PBEsol predicts that cubic CuPbK2Cl6 in Fm-3m, #225 (pressurized to 0.5 GPa) (remark: doubtful) has a mean density of states in a window of roughly ±0.2 eV centred on EF of 0.166 states/eV per atom.
r2SCAN predicts that BiFeO3 in R3m has a mean density of states in a window of roughly ±0.2 eV centred on EF of 0.356 states/eV per atom, a degree of spin polarisation around EF of -42.21 % and a max. atomic spin moment ms of 3.797 Bohr magnetons. Experimentally, BiFeO3 (R3c) has an ordered moment of 3.8 μB (for Fe, approximate).
PBE+D3(BJ) predicts that MoN in I4/mmm has a mean density of states in a window of roughly ±0.2 eV centred on EF of 0.458 states/eV per atom, an average band velocity magnitude at EF of 4.835 10⁵ m/s and an energy relative to the P63mc phase of 321.9 meV/atom.
r2SCAN gives WMoN2 in P63/mmc (+1.5% biaxial strain in the (0001) plane) a mean density of states in a window of roughly ±0.2 eV centred on EF of 0.344 states/eV per atom, an energy difference ΔE with respect to the unstrained lattice of 10.19 meV/atom and an average of the two in-plane principal stresses (tension taken as positive) of 10.51 GPa.
LAK gives monoclinic InAg2 in Cm, #8 ((001) plane strained biaxially by +1.2%) a mean density of states in a window of roughly ±0.2 eV centred on EF of 0.220 states/eV per atom.
PBEsol predicts that rhombohedral Zr4C3N in R-3m, #166 has a mean density of states in a window of roughly ±0.2 eV centred on EF of 0.167 states/eV per atom.
PBEsol predicts that δ-WN has a mean density of states in a window of roughly ±0.2 eV centred on EF of 0.494 states/eV per atom and an average band velocity magnitude at EF of 7.251 10⁵ m/s.
r2SCAN predicts that fluorite HfH2 has a mean density of states in a window of roughly ±0.2 eV centred on EF of 0.391 states/eV per atom and an average band velocity magnitude at EF of 2.914 10⁵ m/s.
PBE gives Mn3Fe3GaSi in R3m (+1.5% uniaxial strain along [0001], other dimensions held) (remark: doubtful) a mean density of states in a window of roughly ±0.2 eV centred on EF of 0.568 states/eV per atom, a degree of spin polarisation around EF of 70.16 %, a max. atomic spin moment ms of 2.508 Bohr magnetons, an energy difference ΔE with respect to the unstrained lattice of 2.704 meV/atom and a longitudinal stress in uniaxial tension (+) or compression (−) of 5.095 GPa.
RPBE gives tetragonal SnIn2Au2Sb in P-4m2, #115 a mean density of states in a window of roughly ±0.2 eV centred on EF of 0.417 states/eV per atom.
PBE predicts that Mn2AlB2 MAB phase in Cmmm has a mean density of states in a window of roughly ±0.2 eV centred on EF of 0.507 states/eV per atom, a degree of spin polarisation around EF of 30.63 % and a max. atomic spin moment ms of 0.413 Bohr magnetons. Experimentally, it has an ordered moment of 0.71 μB (for Mn, 1.6 K, neutron powder diffraction).
r2SCAN predicts that tetragonal ordered Hf0.5Ti0.5N in P4/nmm, #129 has a mean density of states in a window of roughly ±0.2 eV centred on EF of 0.376 states/eV per atom.